DFT results

Crystal	Space group	System	Method	Remark	Result	measured
AgAsCa	#194	constrained to the CaAuAs lattice	SevenNet-0 (machine-learned potential)	-	elastic stiffness constant C<sub>44</sub> 14.87 GPa	-
ordered In<sub>0.5</sub>Ga<sub>0.5</sub>Sb	#156	-	PET-OMAD-S (machine-learned potential)	-	elastic stiffness constant C<sub>44</sub> 18.67 GPa; ν<sub>H</sub> 0.292; H<sub>V</sub> (empirical estimate) 3.201 GPa; longitudinal sound velocity v<sub>l</sub> (polycrystalline) 3.577 km/s; polycrystalline transverse sound velocity 1.940 km/s; Debye temperature from elastic wave velocities 204.0 K	-
tantalum(IV) carbide	#189	-	PET-OMat-S (machine-learned potential)	-	elastic stiffness constant C<sub>44</sub> 130.7 GPa	-
TiN	Fm-3m	on the lattice of HfN	optB88-vdW	-	elastic stiffness constant C<sub>44</sub> 131.1 GPa; ν<sub>H</sub> 0.143; longitudinal sound velocity v<sub>l</sub> (polycrystalline) 7.419 km/s; polycrystalline transverse sound velocity 4.788 km/s; Debye temperature from elastic wave velocities 688.4 K	unstrained TiN (B1, Fm-3m): Debye temperature 636 K (calorimetric, computed per mole of metal atoms only, low-temperature specific heat); unstrained TiN (Fm-3m): Poisson's ratio 0.19 (polycrystal, 298 K), longitudinal speed of sound 9.4 km/s (Brillouin scattering), transverse speed of sound 5.72 km/s (Brillouin scattering); unstrained TiN (cubic, Fm-3m): C44 163 GPa
Fe<sub>4</sub>Ni	#166	-	MEAM (force field)	-	elastic stiffness constant C<sub>44</sub> 41.78 GPa; ν<sub>H</sub> 0.365; longitudinal sound velocity v<sub>l</sub> (polycrystalline) 5.515 km/s; polycrystalline transverse sound velocity 2.540 km/s; Debye temperature from elastic wave velocities 375.8 K	-
ordered In<sub>0.5</sub>Ga<sub>0.5</sub>Se	#160	-	LDA	-	elastic stiffness constant C<sub>44</sub> 10.93 GPa	-
magnesium tin nitride	#156	-	PBE	doubtful	elastic stiffness constant C<sub>44</sub> 48.58 GPa; ν<sub>H</sub> 0.287; longitudinal sound velocity v<sub>l</sub> (polycrystalline) 6.197 km/s; polycrystalline transverse sound velocity 3.387 km/s; Debye temperature from elastic wave velocities 461.1 K	-
CCrNTi	#160	-	PET-OMat-S (machine-learned potential)	not the ground state	elastic stiffness constant C<sub>44</sub> 81.43 GPa; ν<sub>H</sub> 0.293; longitudinal sound velocity v<sub>l</sub> (polycrystalline) 7.965 km/s; polycrystalline transverse sound velocity 4.312 km/s; Debye temperature from elastic wave velocities 678.8 K	-
HfN<sub>3</sub>TiV	#107	-	PET-OMat-S (machine-learned potential)	-	elastic stiffness constant C<sub>44</sub> 92.99 GPa; ν<sub>H</sub> 0.269; longitudinal sound velocity v<sub>l</sub> (polycrystalline) 7.053 km/s; polycrystalline transverse sound velocity 3.966 km/s; Debye temperature from elastic wave velocities 605.1 K	-
BaAu2Se2	I4/mmm	-	LDA	-	elastic stiffness constant C<sub>44</sub> 16.25 GPa; ν<sub>H</sub> 0.374; longitudinal sound velocity v<sub>l</sub> (polycrystalline) 3.280 km/s; polycrystalline transverse sound velocity 1.472 km/s; Debye temperature from elastic wave velocities 173.3 K	-
BiCs<sub>2</sub>F<sub>6</sub>Na	#123	-	PET-MAD-S 1.6 (machine-learned potential)	-	elastic stiffness constant C<sub>44</sub> 15.86 GPa	-
Al4AsSb3	P-43m	-	r²SCAN	-	elastic stiffness constant C<sub>44</sub> 44.48 GPa	-
Hg<sub>6</sub>S<sub>7</sub>Zn	#119	-	MACE-MPA-0 (machine-learned potential)	-	elastic stiffness constant C<sub>44</sub> 25.06 GPa	-
Ge<sub>2</sub>HfSn	#115	-	PET-OMat-S (machine-learned potential)	-	elastic stiffness constant C<sub>44</sub> 4.27 GPa; ν<sub>H</sub> 0.440; longitudinal sound velocity v<sub>l</sub> (polycrystalline) 3.155 km/s; polycrystalline transverse sound velocity 1.031 km/s; Debye temperature from elastic wave velocities 112.8 K	-
ordered Hg<sub>0.5</sub>Zn<sub>0.5</sub>Se	#156	-	PET-OMat-S (machine-learned potential)	-	elastic stiffness constant C<sub>44</sub> 17.05 GPa; ν<sub>H</sub> 0.327; longitudinal sound velocity v<sub>l</sub> (polycrystalline) 3.334 km/s; polycrystalline transverse sound velocity 1.692 km/s; Debye temperature from elastic wave velocities 188.0 K	-
F<sub>3</sub>HgSr	#161	-	PET-MAD-S 1.6 (machine-learned potential)	-	elastic stiffness constant C<sub>44</sub> 14.39 GPa	-
GeRh<sub>3</sub>	#221	-	LDA	-	elastic stiffness constant C<sub>44</sub> 126.7 GPa; ν<sub>H</sub> 0.374; longitudinal sound velocity v<sub>l</sub> (polycrystalline) 5.592 km/s; polycrystalline transverse sound velocity 2.506 km/s; Debye temperature from elastic wave velocities 354.1 K	-
ordered In<sub>0.75</sub>Ga<sub>0.25</sub>Se<sub>0.75</sub>S<sub>0.25</sub>	#156	-	PET-OMAD-S+D3(BJ) (machine-learned potential)	-	elastic stiffness constant C<sub>44</sub> 11.03 GPa	-
HfPt	#221	constrained to the HfRu lattice	PBEsol	-	elastic stiffness constant C<sub>44</sub> 73.39 GPa; ν<sub>H</sub> 0.436	-
Al<sub>2</sub>InO<sub>6</sub>Sc	#146	-	MACE-MPA-0 (machine-learned potential)	-	elastic stiffness constant C<sub>44</sub> 92.41 GPa; ν<sub>H</sub> 0.261; longitudinal sound velocity v<sub>l</sub> (polycrystalline) 7.734 km/s; polycrystalline transverse sound velocity 4.401 km/s; Debye temperature from elastic wave velocities 669.4 K	-
Ga3PAsSb	P3m1	-	PBEsol	-	elastic stiffness constant C<sub>44</sub> 34.50 GPa; ν<sub>H</sub> 0.260; H<sub>V</sub> (empirical estimate) 5.612 GPa; longitudinal sound velocity v<sub>l</sub> (polycrystalline) 4.740 km/s; polycrystalline transverse sound velocity 2.698 km/s; Debye temperature from elastic wave velocities 310.9 K	-
CdMgSe<sub>3</sub>Zn	#156	-	PET-OMAD-S+D3(BJ) (machine-learned potential)	-	elastic stiffness constant C<sub>44</sub> 11.96 GPa	-
Nb<sub>2</sub>O<sub>6</sub>PbSr	#123	-	MACE-MPA-0 (machine-learned potential)	-	elastic stiffness constant C<sub>44</sub> 37.90 GPa; ν<sub>H</sub> 0.351; longitudinal sound velocity v<sub>l</sub> (polycrystalline) 5.972 km/s; polycrystalline transverse sound velocity 2.863 km/s; Debye temperature from elastic wave velocities 400.2 K	-
BaFe<sub>2</sub>O<sub>6</sub>Zr	#123	-	PET-OMat-S (machine-learned potential)	-	elastic stiffness constant C<sub>44</sub> 33.53 GPa; ν<sub>H</sub> 0.331; longitudinal sound velocity v<sub>l</sub> (polycrystalline) 6.080 km/s; polycrystalline transverse sound velocity 3.056 km/s; Debye temperature from elastic wave velocities 444.7 K	-
GaN<sub>3</sub>Sc<sub>2</sub>	#139	-	SevenNet-l3i5 (machine-learned potential)	-	elastic stiffness constant C<sub>44</sub> 134.8 GPa; ν<sub>H</sub> 0.250; longitudinal sound velocity v<sub>l</sub> (polycrystalline) 8.435 km/s; polycrystalline transverse sound velocity 4.871 km/s; Debye temperature from elastic wave velocities 722.5 K	-
BiKO<sub>6</sub>Zr<sub>2</sub>	#123	-	CHGNet 0.3.0 (machine-learned potential)	-	elastic stiffness constant C<sub>44</sub> 46.31 GPa; ν<sub>H</sub> 0.338; longitudinal sound velocity v<sub>l</sub> (polycrystalline) 6.132 km/s; polycrystalline transverse sound velocity 3.030 km/s; Debye temperature from elastic wave velocities 415.2 K	-
ordered GeS<sub>0.5</sub>Se<sub>0.5</sub>	#166	-	PET-MAD-S 1.6 (machine-learned potential)	-	elastic stiffness constant C<sub>44</sub> 54.95 GPa; ν<sub>H</sub> 0.242; longitudinal sound velocity v<sub>l</sub> (polycrystalline) 4.573 km/s; polycrystalline transverse sound velocity 2.668 km/s; Debye temperature from elastic wave velocities 318.6 K	-
NaTiNBr	R3m	-	PET-OMat-S (machine-learned potential)	-	elastic stiffness constant C<sub>44</sub> 22.87 GPa; ν<sub>H</sub> 0.274; longitudinal sound velocity v<sub>l</sub> (polycrystalline) 5.273 km/s; polycrystalline transverse sound velocity 2.942 km/s; Debye temperature from elastic wave velocities 382.1 K	-
C<sub>4</sub>Hf<sub>5</sub>Si<sub>2</sub>Ta	#164	-	PET-OMat-S (machine-learned potential)	-	elastic stiffness constant C<sub>44</sub> 131.6 GPa	-
NbAs	I41md	-	PBE	-	elastic stiffness constant C<sub>44</sub> 72.50 GPa; ν<sub>H</sub> 0.279; longitudinal sound velocity v<sub>l</sub> (polycrystalline) 5.875 km/s; polycrystalline transverse sound velocity 3.251 km/s; Debye temperature from elastic wave velocities 412.9 K	Debye temperature 450 K (Weyl semimetal phase, single crystal, calorimetric, thermal relaxation calorimetry)
CoMn<sub>4</sub>P	#124	-	MACE-MPA-0 (machine-learned potential)	-	elastic stiffness constant C<sub>44</sub> 73.96 GPa; ν<sub>H</sub> 0.337; longitudinal sound velocity v<sub>l</sub> (polycrystalline) 5.696 km/s; polycrystalline transverse sound velocity 2.824 km/s; Debye temperature from elastic wave velocities 423.3 K	-
Cr<sub>3</sub>Nb<sub>3</sub>Si<sub>2</sub>	#155	-	MACE-MPA-0 (machine-learned potential)	-	elastic stiffness constant C<sub>44</sub> 115.2 GPa	-